Calculated properties

tetragonal Hf<sub>2</sub>Ag in I4/mmm was studied in r2SCAN+rVV10, where its magnetic moment equals 0.0 μB per atom. hexagonal TaWSi<sub>4</sub> in P6<sub>2</sub>22 was studied in r²SCAN, where its cell volume per atom equals 14 A^3/atom. Cu–Hf alloy (Hf content: 0.15%, crystallite size: 60 nm, grain boundary type: Σ5(100) twist) was studied in GGA-PBE, where its host-metal activation energy in the covered boundary equals 1.05 eV and its segregation energy (E<sub>segr</sub>) equals -0.812 eV. Within GGA-PBEsol, In<sub>4</sub>PAs<sub>3</sub> grown cation-first on AlGa<sub>3</sub>Sb<sub>4</sub> that is strained by +0.5% is found to have an unsigned barrier strain of 1.98 %. Within our DFT code (r2SCAN), GaAs with 10^17 zinc dopant atoms per cubic centimetre, synthesized at 800 °C with the anion share set to 0 (remark: an upper limit) is found to have a common logarithm of the compensating charge per cubic centimetre of 12. cubic Cs<sub>2</sub>SiF<sub>6</sub> in Fm-3m was studied in r²SCAN, where its self-trapping energy E<sub>ST</sub> of a hole equals 1.73 eV and its hole polaron level above the VBM equals 5.88 eV. The (103) surface of LaIr2Al2 in P4/nmm was studied in r²SCAN, where its surface formation energy equals 1.6 J/m2. tetragonal Rb<sub>2</sub>PdBr<sub>4</sub> in P4/mmm was studied in HSE, where its computed energy gap equals 2.7 eV. Within r2SCAN+rVV10, hexagonal CsPd<sub>2</sub>Pb<sub>3</sub> in P-6m2 is found to have a magnetic moment of 0.0 μB per atom. Si: silicon with 1 C and 1 P added, and 3 Si removed, in charge state +1, structure f4b2be was studied in our DFT code (PBEsol), where its E − E<sub>start</sub> equals -0.19 eV. α-SrCN2 in Pnma was studied in r2SCAN+rVV10, where its magnetic moment equals 0.0 μB per atom. Within r²SCAN, Hf<sub>2</sub>CS MAX phase in P6<sub>3</sub>/mmc is found to have a cell volume per atom of 15 A^3/atom. orthorhombic La<sub>2</sub>Pt<sub>2</sub>InGe<sub>2</sub>Sb in Immm was studied in r²SCAN, where its cell volume per atom equals 23 A^3/atom. Within VASP (PBEsol with hybrid band edges), SnSe, doped with 10^19 cm⁻³ Na, grown at 450 °C with anion share 1 is found to have a log10 of the free hole concentration p in cm⁻³ of 19.09, a common logarithm of the compensating charge per cubic centimetre of 13.6 and a μ − μ<sub>sat</sub> of -0.275 eV. Within r2SCAN+rVV10, trigonal Li<sub>5</sub>TeI<sub>3</sub> in P-3m1 is found to have a density of 3.49 g/cm^3, a ΔE vs. competing phases of 42 meV atom⁻¹ and a cohesion energy of 2.92 eV atom⁻¹. orthorhombic K<sub>2</sub>NaAlO<sub>3</sub> in Cmme (site: K) was studied in an estimate of Eu²⁺'s light (r2SCAN+U ΔSCF and a learned potential's force constants), where its predicted Stokes shift ΔS for Eu²⁺ equals 0.46 eV and its estimated FWHM of the Eu²⁺ emission band at 300 K equals 275 meV. rhombohedral Al<sub>6</sub>C<sub>3</sub>N<sub>2</sub> in R-3m was studied in HSE, where its computed energy gap equals 0.4 eV. Within r2SCAN+rVV10, the (100) surface of K2BeO2 in P21/c is found to have a surface formation energy of 0.5 J/m2. Within HSE, orthorhombic MgPoO<sub>3</sub> in Pnma is found to have a computed smallest direct gap of 4.29 eV. Within r²SCAN, Ho2RuPt in Immm is found to have a formation energy from the elements of -0.9 eV atom⁻¹. Within r2SCAN, with faces that a learned potential relaxed and DFT didn't, trigonal Ti<sub>2</sub>Cd<sub>4</sub>N in P-3m1 is found to have an E<sub>f</sub> (5 nm NP, from slabs relaxed by MLIP, not DFT) of -0.484 eV atom⁻¹. Within VASP (LDA), the junction formed from 10 nm of Si containing 4×10²⁰ P atoms/cm³ over 1×10¹⁸ B atoms/cm³ by a drive-in of 0.15 s at 1250 °C with the interstitial density multiplied by 0.4 is found to have a dopant drive-in distance of 28.3 nm, a R<sub>sh</sub> of 282 Ω/sq, an inverse slope of the doping profile at the junction of 3.26 nm/decade and an active dopant concentration at the surface of 18.0 10¹⁹ cm⁻³. Within r²SCAN, UAu2Pb in P63/mmc is found to have a formation energy from the elements of -0.3 eV atom⁻¹. A (110)-oriented surface of tetragonal CaAu<sub>2</sub> in I4/mmm was studied in r2SCAN+rVV10, where its surface formation energy equals 0.8 J/m2. a layer of Au<sub>3</sub>Pd on the (111) face of iridium (strain +1%, temperature 150 °C) was studied in our DFT code (PBE), where its d-band centroid equals -3.61 eV, its min. ΔE<sub>ex</sub> with the 2nd layer equals 0.84 eV, its ΔE<sub>ads</sub>(CO) equals -1.07 eV, its metal–adsorbate stretching frequency of CO adsorbed atop equals 414 cm⁻¹ and its adsorbed CO coverage equals 0.22 ML. Within HSE06+D3, kesterite Cu2ZnGeS4 in I-4 is found to have a magnetic moment of 0.0 μB per atom. monoclinic Ge2TeSeS2 in C2, #5 was studied in r2SCAN+rVV10, where its magnetic moment equals 0.0 μB per atom. Os<sub>3</sub>Au/Ru(0001) under −1% strain at 300 °C and 10000 Pa was studied in RPBE, where its min. ΔE<sub>ex</sub> with the 2nd layer equals -0.24 eV and its activation energy for OH + H equals 0.87 eV. Within r2SCAN+rVV10, NP-LaPtSn is found to have a cell volume per atom of 24 A^3/atom. Experimentally, it has a volume of 23.63 Å³/atom (diffraction). Within r²SCAN, cubic P<sub>4</sub>O<sub>6</sub> in I-43m is found to have a magnetic moment of 0.0 μB per atom. orthorhombic Zr<sub>2</sub>Ga<sub>3</sub> in Fdd2 was studied in r²SCAN, where its formation energy from the elements equals -0.7 eV atom⁻¹. C15 NaPt<sub>2</sub> was studied in r2SCAN+rVV10, where its formation energy from the elements equals -0.4 eV atom⁻¹.